Ca₂ZnN₂ (calcium zinc nitride) (I4/mmm, tetragonal), (001) biaxial strain, ε = +1.6%
functional: GLLB-SC
remark: doubtful
conduction-band effective mass: 0.45 m0

VTi₃Si₈ (vanadium titanium silicide) (Pmm2, orthorhombic)
functional: PET-OMAD-S (machine-learned potential)
formation energy: -0.61 eV atom⁻¹

Pb₂TiRuO₆ (lead titanium ruthenium oxide) (P4/mmm, tetragonal)
functional: LDA
C33: 375.9 GPa
C44: 81.73 GPa
ν_VRH: 0.316
longitudinal wave speed cL in a polycrystal: 5.982 km/s
polycrystalline transverse sound velocity: 3.101 km/s
Debye temperature from elastic constants: 455.2 K

InGa₂N₃ (indium gallium nitride) (Cm, monoclinic), (100) biaxial strain, ε = +1%
functional: GFN1-xTB (tight binding)
elastic strain energy: 1.641 meV atom⁻¹
average in-plane stress (σxx + σyy)/2 (tensile > 0): 1.801 GPa

MgZnO2 (R3m), +1.5% biaxial strain in the (0001) plane, other dimensions held
functional: GGA-PBE
remark: without LO-TO splitting
highest-frequency Γ mode without LO–TO splitting: 511 1/cm

HfSTe, sheet
functional: LDA+SOC
WF: 4.90 eV

HfTi3O8 (P-4m2)
functional: PW91
formation energy: -3.28 eV atom⁻¹

Ti₆GaAs (titanium gallium arsenide) (P6̄m2, hexagonal)
functional: SevenNet-l3i5 (machine-learned potential)
formation energy: -0.47 eV atom⁻¹

Cd₂SeS (P4̄m2, tetragonal), under uniaxial strain of +2% in the [100] direction
functional: GGA-PBE
conduction-band effective mass: 0.09 m0

InGaAl2O6 (R3), -1.5% uniaxial strain along [11-20]
functional: GGA-PBEsol
unit-cell edge length a: 5.025 Å
c-axis length: 13.38 Å
ρ: 5.754 g/cc
mean NN distance: 1.902 Å
shortest Al–neighbor distance in the first coordination shell: 1.858 Å
maximum first-shell Al–neighbour separation r_max: 2.003 Å

Al-Cu compound AlCu (R3̄m, rhombohedral), under uniaxial strain of -1.2% in the [0001] direction
functional: PET-OMat-S (machine-learned potential)
elastic strain energy: 1.641 meV atom⁻¹
uniaxial stress (+ tensile, − compressive): -3.265 GPa

hedenbergite (CaFeSi₂O₆)
functional: r²SCAN
unit-cell edge length a: 9.865 Å
lattice parameter b: 8.983 Å
c-axis length: 5.230 Å
ρ: 3.668 g/cc
mean NN distance: 1.735 Å
conventional unit cell angle β: 104.2 degrees
measured: a = 9.845, b = 9.029, c = 5.245 Å (single crystal, 298 K, single-crystal X-ray diffraction, on the paper's own axes), density 3.5 g/cm³ (hedenbergite, specific gravity, natural mineral)

HfTiRuN₃ (hafnium titanium ruthenium nitride) (P3m1, trigonal)
functional: GGA-PBEsol
remark: doubtful: it includes the strain energy of another functional's geometry
formation energy: -1.35 eV atom⁻¹

Ni₄TiZrSi₄ (nickel titanium zirconium silicide) (Cmmm, orthorhombic)
functional: MACE-MPA-0 (machine-learned potential)
mean atomic volume: 13.4 A^3/atom

YFe4Si (P6/mmm)
functional: GGA-PBE
formation energy: -0.29 eV atom⁻¹

PtOS (P3m1, trigonal)
functional: HSE06@PBE
calculated lowest direct bandgap: 2.199 eV

LiInTe₂ (lithium indium telluride) (P3m1, trigonal), (0001) biaxial strain, ε = +0.75%
functional: PW91
calculated energy gap: 0.00 eV
measured: unstrained LiInTe2 (chalcopyrite, I-42d): band gap 1.46 eV

NbMo2ReS8 (P3m1)
functional: HSE
remark: doubtful: the k-mesh, or the interpolation on it, may be too coarse
largest local magnetic moment (spin contribution): 0.759 μ_B

Lu₃Sb₅O₁₂ (I4̄3m, cubic)
functional: GGA-PBEsol
ρ: 7.359 g/cc
mean NN distance: 2.027 Å
unit-cell edge length a: 10.62 Å
mean distance d_avg of the 4 nearest atoms from the Lu site: 2.195 Å

ScGaP₂O₈ (P4̄, tetragonal), (001) biaxial strain, ε = -2%
functional: GGA-PBEsol
elastic strain energy: 0.974 meV atom⁻¹
average in-plane stress (σxx + σyy)/2 (tensile > 0): -0.477 GPa

Cu₂CdSnO₄ (copper cadmium tin oxide) (P3̄m1, trigonal), under uniaxial strain of -3% in the [11̄00] direction
functional: GGA-PBE
near-Fermi-level density of states (DOS, window half-width ≈ 0.2 eV): 0.603 states/eV per atom
largest local magnetic moment (spin contribution): 0.000 μ_B

hexagonal Rb₃Sb (P6₃/mmc, hexagonal), under uniaxial strain of -3% in the [11̄00] direction
functional: revPBE+D3
remark: without LO-TO splitting
highest-frequency Γ mode without LO–TO splitting: 90 1/cm

BaSrCu₂O₄ (barium strontium copper oxide) (Amm2, orthorhombic), under uniaxial strain of +1.6% in the [100] direction
functional: GGA-PBE
unit-cell edge length a: 4.125 Å
lattice parameter b: 3.833 Å
c-axis length: 16.38 Å
ρ: 5.337 g/cc
mean NN distance: 2.069 Å
shortest Cu–neighbor distance in the first coordination shell: 1.872 Å

NaLiIn2Se4 (C2221)
functional: BLYP
remark: doubtful: it includes the strain energy of another functional's geometry
formation energy: -0.88 eV atom⁻¹